DFT results

Calculations on PbGeS2 [Pmn2_1] with r²SCAN+rVV10 yield a mean atomic volume of 23.5 Å³/atom. Calculations on Be16Ge8Si7CP32 [I-4] with r²SCANh yield a mean atomic volume of 16.7 Å³/atom. Calculations on LiAlS2 [I-42d] with HSE06 hybrid DFT yield a mean atomic volume of 19.8 Å³/atom. With r²SCAN+U, we obtain for PbNi7Ge12O32 [Cm] a mean atomic volume of 10.6 Å³/atom. With OFR2, we obtain for Fe5Co6Ga [Immm] a mean atomic volume of 11.2 Å³/atom. With r²SCAN+rVV10, we obtain for Rb2K2OI2 [I4/mmm] a mean atomic volume of 35.9 Å³/atom. With r²SCAN+U, we obtain for Ni3O(OH)4 [C2/m] a mean atomic volume of 8.2 Å³/atom. With r2SCAN meta-GGA, we obtain for Hf4Zr3N8 [C2/m] a mean atomic volume of 12.4 Å³/atom. Calculations on Co2FeO4 [P4_322] with r²SCAN+U yield a mean atomic volume of 10.6 Å³/atom. Calculations on hexagonal InGaO3 with HSE06+D3 yield a mean atomic volume of 11.3 Å³/atom. Experimentally, it has a volume of 11.42 Å³/atom (diffraction). With r2SCAN meta-GGA, we obtain for CrPd5PtTe2 [I4mm] a mean atomic volume of 18.2 Å³/atom. Calculations on MnSb2Se4 [R-3m] with r²SCAN+rVV10 yield a mean atomic volume of 25.4 Å³/atom.